Crystal & Space group & Theory & Result & experiment \\
\hline
BiLaO$_{2}$S & P3m1 & r²SCAN shifted to the HSE06 gap & ordinary-ray index of refraction at a wavelength of 589 nm 2.64; refractive index n$_{c}$ at 589 nm 2.68 & - \\
As$_{2}$BaIrPd & I$\bar{4}$m2 & r2SCAN & density of states at the Fermi energy including spin-orbit interaction 0.66 per eV per atom & - \\
Mn$_{3}$O$_{6}$Zn & P2$_{1}$/c & r²SCAN+U & calculated direct gap E$_{g}$^dir 1.16 eV & - \\
ScMg2Ag8 & C2/m & r2SCAN & ε′(633 nm) -15; ε$_{2}$ at 633 nm 18 & - \\
BaCuSi$_{2}$Zn & I$\bar{4}$m2 & r2SCAN & perceptual lightness L* 72; CIELAB red-green coordinate a* -1; color parameter b* -3; C* (CIELAB color) 3 & - \\
BaCaCrF$_{7}$ & P2$_{1}$/c & r²SCAN+U & enthalpy of formation -3.78 eV/atom & - \\
PbCuScSe2S & Cmcm & r2SCAN & volume per atom 21.4 Å3/atom & - \\
calcite-type ferric borate & - & r²SCAN+U shifted to the HSE06 gap & ordinary-ray index of refraction at a wavelength of 589 nm 2.15; refractive index n$_{c}$ at 589 nm 2.08 & refractive index 2.101 (single crystal, at 1150 nm, in the basal plane, spectroscopic ellipsometry), refractive index 2.022 (single crystal, at 1150 nm, along c, spectroscopic ellipsometry) \\
AmO$_{4}$Sb & P2$_{1}$/c & r2SCAN & m*$_{DOS}$ (electrons) 2.0 m₀; effective density of states for electrons at room temperature 7.2e+19 cm^-3; energy offset of the next same-spin conduction band 0.06 eV; hole eff. mass 45 m₀; m*$_{DOS}$,h 20 m₀; valence-band effective DOS at room temperature 2.3e+21 cm^-3 & - \\
BaPd2Si & Pnma & r2SCAN & N_5d(E$_{F}$) of Ba in states/(eV·Ba atom) 0.28; N_4d(E$_{F}$) of Pd in states/(eV·Pd atom) 0.13; N_3p(E$_{F}$) of Si in states/(eV·Si atom) 0.42 & - \\
PdTi$_{8}$Zn$_{3}$ & P4/mmm & r2SCAN & unscreened free-carrier plasma energy ħω_p 3.34 eV; smallest eigenvalue of the unscreened plasma frequency tensor 2.12 eV; energy of the lowest plasmon mode 15.30 eV; plasmonic quality factor −ε$_{1}$/ε$_{2}$ at 633 nm 0.03; total solar absorptance of an opaque surface 42 %; luminous transmittance T$_{lum}$ for a 10 nm thin film 19 % & - \\
Ni2ZnGa & P4/mmm & r2SCAN & ε$_{2}$^inter(3 eV) 5.8; ε$_{2}$^inter(5 eV) 8.3 & - \\
NaCl-type holmium monosulfide & - & r2SCAN & 400–700 nm absorption cross section per volume of a sphere in water in the small-particle limit 70 μm²/μm³; 700–1350 nm absorption cross section per volume of a sphere in water in the small-particle limit 1.6 μm²/μm³ & - \\
CClN$_{3}$Y$_{2}$ & Cmmm & r²SCAN shifted to the HSE06 gap & optical absorption edge at 1 μm⁻¹ (direct transitions only) 3.76 eV; calculated absorption threshold measured from the band-gap energy 0.77 eV; optical absorption edge at 10 μm⁻¹ (direct transitions only) 4.73 eV; α$_{direct}$ at λ = 589 nm 0.00 per μm; η$_{max}$ of an ideal 0.5 μm thick solar cell (direct transitions only) 0.3 % & - \\
AgHg$_{2}$InS$_{4}$ & I$\bar{4}$2m & r²SCAN+rVV10 & energy offset between the first and second valence bands 0.04 eV & - \\
Hf3MnAl3Si2 & P-62m & r2SCAN & maximum sphere-projected spin moment 1.91 Bohr magnetons & - \\
AgAu$_{4}$InMg$_{2}$ & R$\bar{3}$m & r2SCAN & bulk resistivity times mean free path along the axis where the product is largest 13.1 ×10⁻¹⁶ Ω m² & - \\
C$_{4}$H$_{9}$N$_{3}$O$_{2}$ & P2$_{1}$/c & r²SCAN+rVV10 & shortest H–N bond length 1.02 angstrom; shortest C–H bond length 1.09 angstrom; shortest C–O bond length 1.25 angstrom; shortest C–N bond length 1.33 angstrom & - \\
Ge$_{4}$InIrY$_{4}$ & C2/m & r2SCAN & In 5p orbital occupancy per atom 2.1; barycentre of the filled part of the In 5p band referenced to the Fermi energy -3.26 eV; Ge 4s orbital occupancy per atom 1.3; barycentre of the filled part of the Ge 4s band referenced to the Fermi energy -9.14 eV; Ge 4p orbital occupancy per atom 2.9; barycentre of the filled part of the Ge 4p band referenced to the Fermi energy -3.18 eV & - \\
CaMg$_{14}$Zr & P$\bar{6}$m2 & r2SCAN & 400–700 nm absorption cross section per volume of a sphere in water in the small-particle limit 13 μm²/μm³; 700–1350 nm absorption cross section per volume of a sphere in water in the small-particle limit 2.7 μm²/μm³ & - \\
Y3Mg3Pd2Cu & P-62m & r2SCAN & ε′(633 nm) -9.9; ε$_{2}$ at 633 nm 16 & - \\
Br$_{6}$Cs$_{2}$Si & Fm$\bar{3}$m & r²SCAN+rVV10 & Cs 5p orbital occupancy per atom 6.0; centroid of the occupied Cs 5p PDOS (E$_{VBM}$ = 0) -6.52 eV; Si 3p orbital occupancy per atom 2.1; Br 4p orbital occupancy per atom 5.4; centroid of the occupied Br 4p PDOS (E$_{VBM}$ = 0) -1.52 eV & - \\
CaSr$_{3}$Zn$_{4}$ & P4/mmm & r2SCAN & ε′(633 nm) -6.4; ε$_{2}$ at 633 nm 11 & - \\
La$_{5}$Pt$_{2}$Sn & I4/mcm & r2SCAN & bulk resistivity times mean free path along the axis where the product is largest 35.6 ×10⁻¹⁶ Ω m²; charge-current spin polarization P$_{j}$ 7 % & - \\